Simulation summary

1. LaAg$_{10}$Zn$_{2}$ in Fmmm, orthorhombic: r2SCAN volume per atom 18 Å³ per atom
2. AgHgSBr in Pmma, orthorhombic: r2SCAN+rVV10 volume per atom 26 Å³ per atom; vs experiment: volume = 26.49 Å³/atom (diffraction)
3. langasite-type Ca$_{3}$Al$_{3}$NbSi$_{2}$O$_{14}$: HSE06 volume per atom 12 Å³ per atom
4. HfFe$_{6}$Al$_{6}$ in Immm, orthorhombic: r2SCAN volume per atom 14 Å³ per atom
5. chalcopyrite LiInSe2 in I-42d: HSE06+D3 volume per atom 25 Å³ per atom
6. Bi$_{7}$Ta$_{3}$O$_{18}$ in P1, triclinic: r2SCAN+rVV10 volume per atom 14 Å³ per atom; vs experiment: volume = 14.47 Å³/atom (293 K, diffraction)
7. Ca3Au2Ge3 in Cmcm: r2SCAN volume per atom 22 Å³ per atom
8. Sr$_{4}$Pd$_{5}$Zn$_{3}$ in P$\bar{6}$m2, hexagonal: r2SCAN volume per atom 24 Å³ per atom